Computed values

- TiHf$_{2}$Se$_{6}$ (P$\bar{3}$1m, trigonal): rVV10 E$_{form}$ -1.2 eV atom⁻¹
- Ag4TeO4S (P213): r²SCAN E$_{form}$ -0.8 eV atom⁻¹
- AgNa$_{2}$AsS$_{4}$ (Pmn2$_{1}$, orthorhombic): DFT-LDA (remark: doubtful: it includes the strain energy of another functional's geometry) E$_{form}$ -0.5 eV atom⁻¹
- Hg$_{4}$PdZr$_{3}$ (I4/mmm, tetragonal): MACE-MPA-0 (machine-learned potential) E$_{form}$ -0.1 eV atom⁻¹
- AgCs$_{2}$As (Cmcm, orthorhombic): vdW-DF2 E$_{form}$ -0.6 eV atom⁻¹
- ordered Pd$_{5}$SnTe$_{1.5}$Se$_{0.5}$ (Amm2, orthorhombic): r²SCAN+D3(BJ) E$_{form}$ -0.4 eV atom⁻¹
- Sn2Ge7Si3 (Cm): WC (remark: doubtful: it includes the strain energy of another functional's geometry) E$_{form}$ 0.1 eV atom⁻¹
- PtPdSi$_{4}$ (Fdd2, orthorhombic): rev-vdW-DF2 (remark: doubtful: it includes the strain energy of another functional's geometry) E$_{form}$ -0.3 eV atom⁻¹
- Cu$_{3}$Ag$_{4}$ (C2/m, monoclinic): MACE-MPA-0 (machine-learned potential) E$_{form}$ 0.1 eV atom⁻¹
- Pd$_{3}$Ta (P6$_{3}$/mmc, hexagonal): r²SCAN E$_{form}$ -0.4 eV atom⁻¹; vs measured: Pd3Ta (I4/mmm): formation enthalpy = -144.4 kJ/mol, or -0.3742 eV/atom (direct synthesis calorimetry at 1473 K)
- ordered AuCu$_{2}$Mg$_{0.5}$Zn$_{0.5}$ (C222, orthorhombic): r²SCAN+SOC (remark: doubtful: it includes the strain energy of another functional's geometry) E$_{form}$ -0.2 eV atom⁻¹
- CaSrGe (P4/nmm, tetragonal): PBEsol+D3(BJ) (remark: doubtful: it includes the strain energy of another functional's geometry) E$_{form}$ -0.6 eV atom⁻¹